Ge<sub>3</sub>Si<sub>11</sub> [R3m, No. 160] was studied in GFN1-xTB (tight binding) (remark: without LO-TO splitting), where its highest optical phonon frequency at Γ equals 443 cm^-1.
Within PET-MAD-S 1.6 (machine-learned potential), PdNiGe2 [Pmn21] (+1% uniaxial strain along [100]) is found to have a total energy per atom referenced to zero strain of 0.318 meV per atom and a σ<sub>uniaxial</sub> (tensile > 0) of 0.695 GPa.
Within rev-vdW-DF2, TiCl<sub>4</sub> [P2/c, No. 13] is found to have an atomic volume of 25 Å^3/atom. As measured, TiCl4 (P21/c) has a volume of 29.62 Å³/atom (150 K, diffraction).
Mg2MnVO6 [P4/mmm] was studied in DFT (PBE), where its crystallographic density D<sub>x</sub> equals 3.989 g/cm^3, its avg. NN distance r<sub>NN</sub> equals 1.984 Å, its a-axis lattice constant equals 3.742 Å, its cell length c equals 7.446 Å and its average nearest-neighbor distance at the 12-coordinate Mg site equals 2.649 Å.
SnSSe [P6<sub>3</sub>mc, No. 186] (+1.5% biaxial (0001) strain at constant perpendicular cell length) was studied in PBE0@PBE, where its theoretical band gap E<sub>g</sub> equals 2.0 eV. Experiment gives SnSSe (alloy, P-3m1) a band gap of 1.59 eV (nanostructure, diffuse reflectance).
Within DFT (PBE), SrTiO<sub>3</sub> [Amm2, No. 38] (under uniaxial strain of +3% in the [001] direction, other dimensions fixed) (remark: without LO-TO splitting) is found to have a highest optical phonon frequency at Γ of 571 cm^-1. In experiments on unstrained SrTiO3 (cubic perovskite, Pm-3m), the highest zone-centre phonon is 546 cm⁻¹ (earlier experimental reports).
K3NaCr2O8 [P-3m1] (at 4.5 GPa) was studied in DFT (r2SCAN), where its a-axis lattice constant equals 5.612 Å, its cell length c equals 7.296 Å, its crystallographic density D<sub>x</sub> equals 3.107 g/cm^3, its avg. NN distance r<sub>NN</sub> equals 1.892 Å, its d<sub>min</sub>(Na–first shell) equals 2.248 Å and its longest Na–neighbour distance in the first coordination sphere equals 2.248 Å. Measurements on K3NaCr2O8 (hexagonal, P-3m1) at ambient pressure find a density of 2.767 g/cm³. Measurements on K3NaCr2O8 (P-3m1) at ambient pressure find a = 5.857, c = 7.521 Å (diffraction).
A two-dimensional crystal of In<sub>3</sub>GaSe<sub>3</sub>S (-1.5% in-plane biaxial strain) was studied in PET-MAD-S 1.6 (machine-learned potential), where its total energy per atom referenced to zero strain equals 3.819 meV per atom and its mean in-plane stress (σ<sub>xx</sub> + σ<sub>yy</sub>)/2 (negative in compression) equals -1.272 N/m.
Within DFT (PBE), LaF<sub>3</sub> [Pnma, No. 62] (+0.5% uniaxial deformation along [100]) is found to have a total energy per atom referenced to zero strain of 0.101 meV per atom and a σ<sub>uniaxial</sub> (tensile > 0) of 0.458 GPa.
Within MACE-MPA-0 (machine-learned potential), GdRh3B [Pm-3m] (-1.2% uniaxial strain along [001]) is found to have an atomic volume of 15 Å^3/atom. When unstrained GdRh3B (Pm-3m) is measured, the volume is 14.64 Å³/atom (diffraction).
Within MACE-MPA-0 (machine-learned potential), TaMo5N6 [C2/m] (+3% biaxial strain in the (001) plane) is found to have a total energy per atom referenced to zero strain of 35.81 meV per atom and an average in-plane normal stress (+ tensile, − compressive) of 17.06 GPa.
Within DFT (PBE), AgIn<sub>2</sub> [C2/m, No. 12] is found to have a DOS near E<sub>F</sub> (about ±0.2 eV) of 0.312 states/eV per atom and a Fermi-surface average of v<sub>F</sub> of 10.56 10⁵ m/s.
Within DFT (PBE), Ge<sub>3</sub>C [P3m1, No. 156] is found to have a formation energy per atom of 0.6 eV per atom.
Within DFT (PBEsol), PbGeBr<sub>4</sub> [C2/m, No. 12] (remark: doubtful) is found to have a directionally averaged hole effective mass (harmonic mean) of 1.375 m₀.
CoNi<sub>3</sub>Si<sub>4</sub> [Pm, No. 6] (applied [100]–[010] shear of +1.5%) was studied in DFT (PBE), where its avg. NN distance r<sub>NN</sub> equals 2.279 Å, its d<sub>min</sub>(Co–first shell) equals 2.265 Å and its longest Co–neighbour distance in the first coordination sphere equals 2.369 Å.
Within DFT (LDA), Ta<sub>2</sub>Nb<sub>2</sub>C<sub>3</sub>Si [R3m, No. 160] (+0.75% uniaxial deformation along [0001]) is found to have an atomic volume of 12 Å^3/atom.